Simulation summary

crystal; space group; case; measured; theory; average volume per atom [Å³/atom]
ZnAl2Te4; I-4; -; -; HSE06+D3; 29.0
chalcopyrite-ordered GaSb0.5As0.5; -; -; -; HSE06+D3; 24.7
Lu-Ir compound Lu3Ir; Pnma, #62; -; -; r²SCAN+rVV10; 24.1
Pt6B; C2/c; -; -; r2SCAN; 14.4
Bi4As2Se3; P-3m1, #164; -; -; HSE06+D3; 26.8
chalcopyrite silver gallium telluride; -; -; volume 29.51 Å³/atom (diffraction); r²SCAN+rVV10; 30.2
Cr3Al2C; P4132; no spin; -; r2SCAN; 11.1
half-Heusler yttrium platinum antimonide; -; -; volume 23.05 Å³/atom (diffraction); r²SCANh; 23.6